{"compound": "spinel Rb2Hg(CN)4", "method": "r2SCAN+rVV10", "mean atomic volume [Å³/atom]": 26, "expt.": "Rb2Hg(CN)4 (R-3c): volume 24.89 Å³/atom (diffraction)"}
{"compound": "Na2ZnSi2S6", "space_group": "Cc", "method": "r²SCAN", "mean atomic volume [Å³/atom]": 22}